First-principles data

Formula	Space group	System	Functional	Remark	Result	measured
CeNi4Si	No. 65	-	r2SCAN	-	computed band gap 0.00 eV	-
Ca3TeSeS	No. 186	-	the study of doping limits (r2SCAN+rVV10, against HSE06's band edges)	-	n-type doping limit (E_CBM − E_F) -1.06 eV; p-type dopability limit above the valence band edge -0.70 eV; higher of the two doping limits, each measured into the gap from its band edge -0.70 eV	-
NaNi17CuIn36Sn5	No. 1	-	r2SCAN	-	volumetric mass density 8.24 g/cc; energy above the convex hull of competing phases 25 meV/atom; cohesive energy (E_coh) 3.28 eV atom⁻¹; DOS at the Fermi level 0.21 per eV per atom	-
Mg2S2Cl3	No. 5	-	HSE06	-	computed minimum vertical gap between the valence and conduction bands 3.15 eV	-
PbLaRhTiO6	No. 146	-	r2SCAN	-	ΔE_f -2.45 eV atom⁻¹	-
Ru2TaO6	No. 65	-	r2SCAN	the magnetic order is undecided	magnetization M 0.00 μ_B/atom	-
alpha-WB	I41/amd	-	revTPSS	-	mean atomic volume 10.2 Å3/atom	volume 10.27 Å³/atom (diffraction)
Ti4Ir2Au2Zn	No. 139	-	r2SCAN	-	ΔE_f -0.60 eV atom⁻¹	-
Bi7RuO8(NO3)8	No. 3	-	r2SCAN+rVV10	-	magnetization M 0.00 μ_B/atom	-
Sr4Co3IO12	No. 148	-	r2SCAN+U	-	magnetization M 0.00 μ_B/atom	-
LiGdHg22Cd8S32	No. 1	-	r2SCAN+rVV10	the magnetic order is undecided	maximum local magnetic moment 6.97 Bohr magnetons; volume magnetization μ_0M 0.05 T; magnetic energy difference ΔE = E_other − E_FM (lowest-energy other order) 0.0 meV per magnetic atom	-
RhIrIn6	Cmmm	-	r2SCAN	-	ΔE_f -0.33 eV atom⁻¹	-
BaSrZrWO4N2	Cc	-	HSE06	-	computed band gap 2.20 eV	-
Mg2SnSiP4	Pc	-	r2SCAN+rVV10	-	mean atomic volume 22.7 Å3/atom	-
low-temperature phase MnBi	P63/mmc	-	r2SCAN	-	maximum local magnetic moment 4.13 Bohr magnetons; volume magnetization μ_0M 0.94 T; unsigned degree of spin polarisation at E_F 22 %; magnetic energy difference ΔE = E_other − E_FM (lowest-energy other order) 98 meV per magnetic atom	ordered moment 3.5 μB (single crystal, for Mn, 300 K, single-crystal neutron diffraction), saturation magnetisation 0.75 T (293 K)
NaCuI2	No. 156	-	DD-r2SCANH with spin-orbit coupling	-	computed band gap 3.55 eV	-
Sc6B8NF	No. 160	-	r2SCAN	-	volumetric mass density 3.73 g/cc; cohesive energy (E_coh) 6.22 eV atom⁻¹; DOS at the Fermi level 0.304 per eV per atom	-
Li2BiSbO6	No. 34	(010) facet	r2SCAN	-	surface energy per unit area 1.16 J m-2	-
Na2Mo3Se4	No. 2	-	r2SCANh	-	mean atomic volume 20.8 Å3/atom	-
blue gold (AuIn2)	-	-	r2SCAN	-	mean atomic volume 23.6 Å3/atom	volume 22.91 Å³/atom (diffraction)
θ-TaN	-	-	r2SCAN	-	volumetric mass density 15.03 g/cc; energy above the convex hull of competing phases 22 meV/atom; cohesive energy (E_coh) 7.71 eV atom⁻¹; DOS at the Fermi level 0.03 per eV per atom	TaN (hexagonal, P-62m): cohesive energy 7.8 eV per atom (atomization enthalpy at 298 K, thermochemical cycle); TaN (phase not stated): density 13800 kg/m³
Nb2CSe2	No. 156	-	r2SCAN+rVV10	-	volumetric mass density 6.84 g/cc; energy above the convex hull of competing phases -48 meV/atom; cohesive energy (E_coh) 6.26 eV atom⁻¹; DOS at the Fermi level 0.03 per eV per atom	-
InGa2AlO6	No. 33	-	r2SCAN+rVV10	-	computed minimum vertical gap between the valence and conduction bands 3.10 eV	-
Ag2Pt3HfSe6	P-3m1	-	HSE06	-	computed minimum vertical gap between the valence and conduction bands 0.74 eV	-